Calculated properties

crystal  space group  system  theory  remark  result  lab value
BaO<sub>6</sub>Ta<sub>2</sub>  P-31m, #162  -  DFT-r2SCAN  -  lattice constant a 5.361 Å; c 5.674 Å; ρ<sub>calc</sub> 6.998 g/cc; average nearest-neighbour interatomic distance 2.074 Å  BaO6Ta2 (hexagonal, P6/mmm): density 7.65 g/cm³ (experimental density)
ScInCaSe3  Cmcm  -  DFT-PBEsol  -  volume per atom 26.1 Å³/atom  -
FO<sub>4</sub>STl<sub>3</sub>  P-43m, #215  -  DFT-HSE06  -  volume per atom 20.0 Å³/atom  -
ordered Mg<sub>0.5</sub>Hg<sub>0.5</sub>Te  I-42d, #122  at 1 GPa  r²SCAN+SOC  -  volume per atom 33.6 Å³/atom  -
Y2BiO2  I4/mmm  +1.2% biaxial strain in the (100) plane  DFT-PBEsol  -  minimum optical phonon frequency ω<sub>min</sub> at the Γ point (imaginary modes negative) 57.96 cm^-1  -
MnNb<sub>4</sub>  I4/m, #87  -  DFT-HSE06  -  volume per atom 16.5 Å³/atom  -
Lu2YAlO6  R-3  -  DFT-r2SCAN  -  minimum optical phonon frequency ω<sub>min</sub> at the Γ point (imaginary modes negative) 119.1 cm^-1; orientation-averaged phonon thermal conductivity at 300 K 8.590 W/m-K; lattice contribution to the thermal conductivity normal to the c axis at 300 K 9.789 W/m-K; lattice contribution to the c-axis thermal conductivity at 300 K 6.194 W/m-K; κ<sub>l</sub>,avg (300 K, no isotope scattering) 8.592 W/m-K  -
ordered Sc<sub>0.2</sub>Ga<sub>0.8</sub>N  I-4m2, #119  -  vdW-DF-cx  -  computed bandgap energy 1.73 eV  -
AlAsIn<sub>2</sub>P<sub>2</sub>  P-3m1, #164  -  PET-OMat-S (machine-learned potential)  without LO-TO splitting  maximum zone-center phonon frequency (no LO-TO splitting) 243 cm^-1  -
ZrAuAg  I4mm  -  r²SCAN+SOC  -  formation energy per atom -0.38 eV/atom  -
GeMgN<sub>2</sub>  I-42d, #122  -  DFT-PBEsol  -  volume per atom 11.8 Å³/atom  -
Au<sub>2</sub>Rb<sub>2</sub>S<sub>4</sub>Th  C2/m, #12  -  DFT-HSE06  -  computed min. direct gap 1.770 eV  -
BiNa<sub>2</sub>O<sub>6</sub>Ta  Fm-3m, #225  -  MACE-MPA-0 (machine-learned potential)  without LO-TO splitting  maximum zone-center phonon frequency (no LO-TO splitting) 826 cm^-1  -
Cd6HfO8  Fm-3m  -  DFT-r2SCAN  -  effective mass of electrons 0.20 m_e  -
AgAuPd<sub>2</sub>Sc<sub>2</sub>  Amm2, #38  -  DFT-r2SCAN  -  minimum optical phonon frequency ω<sub>min</sub> at the Γ point (imaginary modes negative) 22.41 cm^-1  -
beta-AsBiO<sub>4</sub>  -  -  DFT-HSE06  -  volume per atom 12.6 Å³/atom  volume 12.58 Å³/atom (diffraction)
ordered YSi<sub>0.75</sub>Ge<sub>0.25</sub>  Cm, #8  -  PET-OMat-S (machine-learned potential)  -  formation energy per atom -0.86 eV/atom  -
Cu2ZnBr4  I-42m  -  vdW-DF-cx  -  volume per atom 25.0 Å³/atom  -
CN<sub>2</sub>Ta<sub>3</sub>  Amm2, #38  -  DFT-r2SCAN  -  ρ(300 K) 26.1 μΩ cm  -
C11b PdTi<sub>2</sub>  -  -0.75% biaxial strain in the (110) plane  DFT-HSE06  without LO-TO splitting  maximum zone-center phonon frequency (no LO-TO splitting) 330 cm^-1  -
AlCo<sub>3</sub>Ge<sub>2</sub>  P6/mmm, #191  on the lattice of SnCo3Ge2  DFT-r2SCAN  -  net magnetization 0.08 μB per atom  -
CaLu<sub>3</sub>  P-6m2, #187  -  DFT-HSE06  -  computed bandgap energy 0.00 eV  -
Au<sub>2</sub>F<sub>8</sub>LiNa  C2/m, #12  +1.2% biaxial strain in the (001) plane  GW (G₀W₀@r²SCAN)  -  computed bandgap energy 6.67 eV  -
B<sub>2</sub>Fe<sub>3</sub>Pd  Fmm2, #42  -  SevenNet-l3i5 (machine-learned potential)  -  volume per atom 9.8 Å³/atom  -
inverse Heusler AlFeMn<sub>2</sub>  -  -  HSE12  -  DOS near E<sub>F</sub> (about ±0.2 eV) 0.303 states/eV per atom; spin polarization near the Fermi level -35.25 %; maximum spin magnetic moment on a single atom 4.398 Bohr magnetons  -
BaCaS<sub>3</sub>Zn  Cmcm, #63  -  DFT-r2SCAN  -  average ε<sub>∞</sub> 4.809; static refractive index n(0) averaged over directions 2.193  -
AlHKSb  R3m, #160  +2% biaxial strain in the (0001) plane  DFT-r2SCAN  without LO-TO splitting  maximum zone-center phonon frequency (no LO-TO splitting) 1611 cm^-1  -
Ag<sub>8</sub>CuNi  Cmmm, #65  +3% biaxial strain in the (001) plane  EAM (force field)  -  volume per atom 16.5 Å³/atom  -
LuNO<sub>2</sub>Ti  I2<sub>1</sub>2<sub>1</sub>2<sub>1</sub>, #24  -  r²SCAN+rVV10  -  volume per atom 11.1 Å³/atom  -
Rh2As2SeS  P21  -  r²SCAN+rVV10  -  computed bandgap energy 1.22 eV  -
F<sub>6</sub>NaRh  R-3, #148  -  DFT-PBEsol  without LO-TO splitting  maximum zone-center phonon frequency (no LO-TO splitting) 640 cm^-1  -
ordered In<sub>0.5</sub>Ga<sub>0.5</sub>S  P2<sub>1</sub>/m, #11  -  DFT-HSE06  -  computed bandgap energy 1.55 eV  -